First-principles data

GGA-PBE predicts that SnGe₇Si₄ (space group Cm) (-1.5% biaxial strain in the (010) plane) has a lattice constant a of 14.84 Å, a lattice constant b of 4.072 Å, a lattice constant c of 9.512 Å, a density of 4.443 g/cm³, a mean distance to the nearest neighbour of 2.420 Å and a shortest distance from Si to its first shell of neighbours of 2.347 Å.
AM05 gives tetragonal Mo₅Si₃ (+0.5% biaxial strain in the (001) plane) a density of states within about 0.4 eV of the Fermi level of 0.620 states/eV per atom, an energy relative to the unstrained cell of 1.178 meV/atom and a mean in-plane stress, positive in tension of 2.658 GPa.
SevenNet-0 (machine-learned potential) gives ScAlO3 (space group R3c) a bulk modulus of 184 GPa. In experiments on ScAlO3 (GdFeO3-type perovskite, Pnma), the bulk modulus is 218 GPa (isothermal, from high-pressure compression).
PET-OMat-S+D3(BJ) (machine-learned potential) gives SnSSe (space group P63mc) (-0.8% biaxial strain in the (0001) plane) an energy relative to the unstrained cell of 1.370 meV/atom and a mean in-plane stress, positive in tension of -1.172 GPa.
HSEsol predicts that an ultrathin sheet of ordered In₀.₅Ga₀.₅S (on the lattice of InGaSe2) has a computed band gap of 1.7 eV.
GGA-PBEsol predicts that CuCoTi₂ (space group P4/mmm) (+0.5% biaxial strain in the (100) plane) (remark: doubtful) has a net magnetic moment of 0.1 μB per atom.
HSE06@PBE gives ZnPbSe₂ (space group R3m) (on the lattice of PbCdSe2) a computed band gap of 1.4 eV.
GGA-PBE predicts that AlAsO₄ (space group I-4) (-1.6% biaxial strain in the (001) plane) has a volume of 16 Å³ per atom. When unstrained AlAsO4 (P3121) is measured, the volume is 13.61 Å³/atom (173 K, diffraction).
r²SCAN gives In₃B₅As₈ (space group Pm) a volume of 19 Å³ per atom.
LDA predicts that an ultrathin sheet of Bi₂Sb₂SeTe₅ (remark: doubtful) has an ionization potential of 5.3 eV.
GGA-PBEsol predicts that SnAuLu (space group F-43m) (at 2 GPa) has a lowest optical phonon at the zone centre (negative if imaginary) of 140.9 cm⁻¹.
LDA predicts that AsNiSe₃ (space group C2/m) (at 4.5 GPa) has a volume of 18 Å³ per atom.